Calculated properties

crystal & space group & case & lab value & theory & remark & total magnetic moment per atom [Bohr magnetons per atom] \\
\hline
iron rhodium germanide Fe3Rh2Ge & Fd-3m, #227 & - & - & PBE & - & 1.7 \\
Ti-Mn-Fe compound Ti2MnFe & P4/mmm, #123 & +2.25% isotropic strain within the (001) plane & - & PBE+D2 & - & 0.1 \\
Ag-Co-Sn compound Ag2CoSn & Pm, #6 & FM & - & PBEsol & - & 0.3 \\
Sc2CrN2O2 & P-6m2, #187 & - & - & LAK & - & 0.2 \\
Ba2Fe2OS2F2 & I4/mmm, #139 & - & - & RPBE & - & 0.9 \\
rutile iron(II) fluoride & - & - & FeF2 (amorphous): saturation moment per atom 1.3 μB (film, approximate; saturated at high field, below 21 K, magnetization) & PBE0 & - & 0.0 \\
Nb3W3Co6Cu & Cm & - & - & AM05 & doubtful: the run may have ended in a false, metastable or unconverged electronic or spin state & 0.0 \\
CdVO3 & Cmcm & started as Cmcm & CdVO3 (Pnma): net moment 0.2 μB/atom (roughly, at 2 K, by SQUID magnetometry, on a polycrystal) & LDA+U & - & 0.2 \\
chromium(II) fluoride (CrF2) & P21/c, #14 & - & - & r2SCAN0 & - & 1.3 \\
ThCr2Si2-type SrCo2P2 & I4/mmm, #139 & - & - & LDA & - & 0.0 \\
CaCr2B2O7 & R-3c & - & - & PBE+U & - & 0.0 \\
vanadium silver oxide V6AgO15 & Cm, #8 & - & - & r2SCAN & - & 0.0 \\